* Hf2Zr2AuCu in C2/m, -3% biaxial strain in the (010) plane: PET-OMat-S (machine-learned potential) E$_{strained}$ − E$_{unstrained}$ 20.14 meV per atom, average in-plane stress (tensile positive) -5.319 GPa
* AlB$_{2}$N$_{3}$ in Imm2, orthorhombic, [010]–[001] shear strain: +2.25%: PBE+D3(BJ) harmonic average of the effective mass of holes over crystal directions 0.757 m0
* CsFe$_{2}$SiAs in I4mm, tetragonal, antiferromagnetic order between adjacent (100) planes: GGA-PBEsol atomic volume 22.1 Å³/atom
* cubic double perovskite Ba$_{2}$YTaO$_{6}$, [110] axis strained uniaxially by +1%: HSE06@PBE theoretical smallest direct gap 5.099 eV [measured: unstrained Ba2YTaO6 (Fm-3m): band gap 4.6 eV (powder, diffuse reflectance)]
* YSn$_{2}$Pb in P4/mmm, tetragonal: LDA (remark: doubtful) average v$_{F}$ 6.020 10⁵ m/s
* Nb$_{2}$Se$_{2}$STe, sheet, -1% in-plane uniaxial strain perpendicular to the shortest lattice vector: GGA-PBE near-Fermi-level density of states (DOS, window half-width ≈ 0.2 eV) 0.866 states/eV per atom, E$_{strained}$ − E$_{unstrained}$ 0.955 meV per atom, σ$_{2D}$ (uniaxial, tensile positive) -0.794 N/m
* InAlO3 in I4/mcm: MACE-MPA-0 (machine-learned potential) (remark: without LO-TO splitting) maximum zone-center phonon frequency (no LO-TO splitting) 818 1/cm
* SnGeO$_{4}$ in Cmmm, orthorhombic: GGA-PBEsol (remark: doubtful) total (electronic + ionic) dielectric constant 13.6
* Mg$_{2}$SnBr$_{6}$, sheet, -3% in-plane biaxial strain: LDA CBM depth below vacuum 3.79 eV
* alpha-CsSO$_{2}$F: GGA-PBEsol (remark: doubtful: the k-points may have missed a band edge, or a crossing of bands) conduction-band effective mass 4.40 m0
* Li6O2ClBr in P4/mmm: r²SCAN (remark: without LO-TO splitting) maximum zone-center phonon frequency (no LO-TO splitting) 571 1/cm
* BeTeO$_{4}$ in I-4, tetragonal: r²SCAN conduction-band effective mass 0.66 m0